DFT (PBE) predicts that orthorhombic Ge1 Mn3 Pr2 in Ama2 has a formation enthalpy of -0.04 eV atom⁻¹.
SevenNet-0 (machine-learned potential) predicts that KPtIn in F-43m (remark: without LO-TO splitting) has a highest phonon wavenumber at q = 0 (without LO–TO splitting) of 157 cm-1.
Experiment gives Bi1 Nb1 O4 (P-1) an optical gap of 3.36 eV (at an unstated temperature, by diffuse reflectance, on a polycrystal). TPSS predicts that triclinic Bi1 Nb1 O4 in P-1 has a theoretical minimum direct energy gap of 2.744 eV.
PET-OMat-S (machine-learned potential) gives antifluorite Na2S (+0.8% (001) biaxial strain) a strain energy Es of 0.548 meV/atom and an average in-plane normal stress (+ tensile, − compressive) of 0.466 GPa.
DFT (PBE) predicts that rhombohedral Cl4 Mg1 Sr1 in R-3m has a volume per atom of 25.3 A^3/atom.
GFN1-xTB (tight binding) gives α-Si3N4 in P31c (-0.5% (11-20) biaxial strain) a strain energy Es of 0.590 meV/atom and an average in-plane normal stress (+ tensile, − compressive) of -1.715 GPa.
DFT (PBE) predicts that orthorhombic O6 Si2 Ti1 in C222 (+3% (001) biaxial strain) has a strain energy Es of 9.355 meV/atom and an average in-plane normal stress (+ tensile, − compressive) of 3.212 GPa.
DFT (LDA) gives trigonal C1 Pb1 Sn1 Ti1 in P3m1 (under an applied pressure of 1 GPa) (remark: doubtful) a volume per atom of 19.3 A^3/atom.